Lattice constant a: theory against experiment

### B20 PdGa
| source | value | notes |
|---|---|---|
| r²SCAN | 4.904 Å | calculated |
| HSE06+D3 | 4.829 Å | calculated |
| B3LYP | 5.019 Å | calculated |
| r2SCAN+D3 | 4.876 Å | calculated |
| LDA | 4.834 Å | calculated |
| optB86b-vdW | 4.923 Å | calculated |
| PBE0 | 4.91 Å | calculated |
| HSE06 | 4.911 Å | calculated |
| experiment | 4.897 Å | 295 K, Guinier powder X-ray diffraction |

### langasite-type Sr3Ga3TaSi2O14
| source | value | notes |
|---|---|---|
| BLYP | 8.503 Å | calculated |
| PBE0 | 8.322 Å | calculated |
| r²SCAN | 8.306 Å | calculated |
| HSE06 | 8.327 Å | calculated |
| PBE | 8.407 Å | calculated |
| PBE+D3 | 8.331 Å | calculated |
| LDA | 8.181 Å | calculated |
| r2SCAN+D4 | 8.277 Å | calculated |
| experiment | 8.293 Å | diffraction |

### BaMn2As2 (I4/mmm)
| source | value | notes |
|---|---|---|
| PBE | 4.099 Å | calculated |
| MS2 | 4.108 Å | calculated |
| r2SCAN+D3 | 4.135 Å | calculated |
| PBE0 | 4.221 Å | calculated |
| vdW-DF-cx | 4.03 Å | calculated |
| r²SCAN | 4.167 Å | calculated |
| PBE+U | 4.28 Å | calculated |
| HSE06 | 4.219 Å | calculated |
| experiment | 4.163 Å | ThCr2Si2-type tetragonal, powder X-ray diffraction |

### UB4 (P4/mbm)
| source | value | notes |
|---|---|---|
| PBE0 | 7.098 Å | calculated |
| PBEsol | 6.974 Å | calculated |
| PBE | 7.019 Å | calculated |
| HSEsol | 7.042 Å | calculated |
| r²SCAN | 7.091 Å | calculated |
| HSE06 | 7.098 Å | calculated |
| vdW-DF2 | 7.157 Å | calculated |
| LDA | 6.931 Å | calculated |
| experiment | 7.07 Å | tetragonal |
| experiment | 7.075 Å | UB4 type, X-ray diffraction |

### Na2HgO2 (I4/mmm)
| source | value | notes |
|---|---|---|
| r²SCAN | 3.381 Å | calculated |
| PBEsol | 3.4 Å | calculated |
| PBE | 3.468 Å | calculated |
| experiment | 3.42 Å | - |
| experiment | 3.413 Å | diffraction |

### nevskite (BiSe) (P-3m1)
| source | value | notes |
|---|---|---|
| PBE+D3(BJ) | 4.219 Å | calculated |
| r2SCAN+rVV10 | 4.22 Å | calculated |
| r2SCAN+D3(BJ) | 4.213 Å | calculated |
| rev-vdW-DF2 | 4.245 Å | calculated |
| experiment | 5.99 Å | 298 K |
| experiment | 4.179 Å | powder X-ray diffraction |

### Ce2Cu2In (P4/mbm)
| source | value | notes |
|---|---|---|
| r²SCAN | 7.657 Å | calculated |
| experiment | 7.737 Å | polycrystal, X-ray powder diffraction |

### MgBe2P2 (P-3m1)
| source | value | notes |
|---|---|---|
| LDA | 3.601 Å | calculated |
| PBEsol | 3.625 Å | calculated |
| r²SCAN | 3.644 Å | calculated |
| HSE06 | 3.634 Å | calculated |
| experiment | 3.65 Å | Guinier X-ray powder diffraction |

### hexagonal LaH3O3 (P63/m)
| source | value | notes |
|---|---|---|
| r²SCAN | 6.552 Å | calculated |
| PBE | 6.61 Å | calculated |
| PBEsol | 6.476 Å | calculated |
| HSE06 | 6.579 Å | calculated |
| experiment | 6.547 Å | X-ray diffraction |
| experiment | 6.523 Å | hexagonal |
| experiment | 6.52 Å | hexagonal |
| experiment | 6.542 Å | powder XRD |

### LaB2C2 (P4/mbm)
| source | value | notes |
|---|---|---|
| PBE | 5.402 Å | calculated |
| PBEsol | 5.381 Å | calculated |
| r²SCAN | 5.39 Å | calculated |
| experiment | 5.402 Å | diffraction |

### KNdO2 (R-3m)
| source | value | notes |
|---|---|---|
| PBE | 3.625 Å | calculated |
| PBEsol | 3.557 Å | calculated |
| experiment | 3.59 Å | α-NaFeO2 type, X-ray powder diffraction |

### PuOF (P4/nmm)
| source | value | notes |
|---|---|---|
| PBEsol | 3.911 Å | calculated |
| experiment | 4.05 Å | PbFCl type |

### ErMn2Ge2 (I4/mmm)
| source | value | notes |
|---|---|---|
| PBEsol | 3.886 Å | calculated |
| experiment | 3.965 Å | polycrystal, 300 K, powder X-ray diffraction |
| experiment | 3.977 Å | CeAl2Ga2 type |

### CsCl-type CaPd
| source | value | notes |
|---|---|---|
| PBEsol | 3.47 Å | calculated |
| r²SCAN | 3.506 Å | calculated |
| PBE | 3.537 Å | calculated |
| experiment | 3.518 Å | cP2 |

### RbMnCl3 (Pm-3m)
| source | value | notes |
|---|---|---|
| r²SCAN | 5.029 Å | calculated |
| PBEsol | 4.951 Å | calculated |
| experiment | 5.058 Å | cubic perovskite, high-pressure phase quenched to ambient conditions |

### UNiGa (P-62m)
| source | value | notes |
|---|---|---|
| PBEsol | 6.446 Å | calculated |
| experiment | 6.701 Å | diffraction |
| experiment | 6.733 Å | - |
| experiment | 6.725 Å | Fe2P type, 298 K |
| experiment | 6.715 Å | Fe2P type, 298 K |